TaP [I41md] | LDA (remark: without LO-TO splitting) | highest optical phonon frequency at Γ: 415 cm-1 [lab value: highest zone-centre phonon = 411 cm⁻¹ (single crystal, Raman at room temperature)]
Ba2GaTaO6 [P4/mmm], -1.2% biaxial strain in the (100) plane | MACE-MPA-0 (machine-learned potential) (remark: without LO-TO splitting) | highest optical phonon frequency at Γ: 693 cm-1
Ta2MoCN2 [Amm2, orthorhombic] | PET-MAD-S 1.6 (machine-learned potential) (remark: without LO-TO splitting) | highest optical phonon frequency at Γ: 732 cm-1
Nb2AsP [Imm2, orthorhombic], -1% uniaxial strain along [100] | PBE (remark: without LO-TO splitting) | highest optical phonon frequency at Γ: 370 cm-1
GaAl3P2Sb2 [P-4m2] | PBE (remark: without LO-TO splitting) | highest optical phonon frequency at Γ: 389 cm-1
Zr-Ga compound ZrGa3 [I4/mmm, tetragonal] | r2SCAN (remark: without LO-TO splitting) | highest optical phonon frequency at Γ: 251 cm-1
2H-indium arsenide, -2% biaxial strain in the (0001) plane | PBE (remark: without LO-TO splitting) | highest optical phonon frequency at Γ: 210 cm-1 [lab value: InAs (P63mc): highest zone-centre phonon = 217.2 cm⁻¹ (nanostructure, 78 K, Raman scattering)]
cubic SrF2 [Fm-3m], +1% biaxial strain in the (110) plane, other dimensions held | PBE (remark: without LO-TO splitting) | highest optical phonon frequency at Γ: 264 cm-1 [lab value: unstrained SrF2 (fluorite, Fm-3m): highest zone-centre phonon = 383 cm⁻¹ (300 K)]
Hg7S2Se5 [R3m, rhombohedral] | MACE-MPA-0 (machine-learned potential) (remark: without LO-TO splitting) | highest optical phonon frequency at Γ: 243 cm-1
Cr2PCl [P-4m2] | PBE (remark: without LO-TO splitting) | highest optical phonon frequency at Γ: 374 cm-1
indium gallium antimonide InGa2Sb3 [I-4m2, tetragonal], +2.4% biaxial strain in the (100) plane, other dimensions held | PET-OMAD-S+D3(BJ) (machine-learned potential) (remark: without LO-TO splitting) | highest optical phonon frequency at Γ: 204 cm-1
SiGe [Pmma, orthorhombic] | LDA (remark: without LO-TO splitting) | highest optical phonon frequency at Γ: 491 cm-1 [lab value: Si0.5Ge0.5 (diamond-type random alloy, Fd-3m): highest zone-centre phonon = 490 cm⁻¹ (film, 300 K, Raman scattering)]
titanium aluminum carbide Ti3AlC [Pm-3m, cubic] | PBEsol (remark: without LO-TO splitting) | highest optical phonon frequency at Γ: 712 cm-1
manganese vanadium arsenide MnVAs2 [P-3m1, trigonal] | PET-OMat-S (machine-learned potential) (remark: without LO-TO splitting) | highest optical phonon frequency at Γ: 268 cm-1
K2Li8NbVO10 [P1, triclinic] | PET-OMat-S (machine-learned potential) (remark: without LO-TO splitting) | highest optical phonon frequency at Γ: 804 cm-1
Li2SnN2 [P-3m1], +1.5% uniaxial strain along [0001], other dimensions held | PBEsol (remark: without LO-TO splitting) | highest optical phonon frequency at Γ: 569 cm-1
boron nitride (BN) [Fmm2, orthorhombic], -1.2% uniaxial strain along [100] | rev-vdW-DF2 (remark: without LO-TO splitting) | highest optical phonon frequency at Γ: 1376 cm-1 [lab value: unstrained BN (hexagonal, AA' stacking, P63/mmc): highest zone-centre phonon = 1366 cm⁻¹ (Raman spectroscopy)]
Mn-Co-Ni compound Mn3Co2Ni7 [P2/m, monoclinic] | MACE-MPA-0 (machine-learned potential) (remark: without LO-TO splitting) | highest optical phonon frequency at Γ: 264 cm-1
B2 CoFe [Pm-3m, cubic] | SevenNet-0 (machine-learned potential) (remark: without LO-TO splitting) | highest optical phonon frequency at Γ: 187 cm-1
GeSiO4 [C222_1, orthorhombic], -0.5% biaxial strain in the (010) plane | PBEsol (remark: without LO-TO splitting) | highest optical phonon frequency at Γ: 1088 cm-1
boron subphosphide (B6P) [R-3m, rhombohedral] | PBEsol (remark: without LO-TO splitting) | highest optical phonon frequency at Γ: 1055 cm-1
thorium monosilicide (ThSi) [P6_3/mmc, hexagonal], +3% uniaxial strain along [0001], other dimensions held | r2SCAN (remark: without LO-TO splitting) | highest optical phonon frequency at Γ: 256 cm-1
molybdenum nickel silicide MoNiSi [F-43m, cubic] | PBE (remark: without LO-TO splitting) | highest optical phonon frequency at Γ: 284 cm-1
Na2TaNbO6 [Amm2] | PBEsol (remark: without LO-TO splitting) | highest optical phonon frequency at Γ: 892 cm-1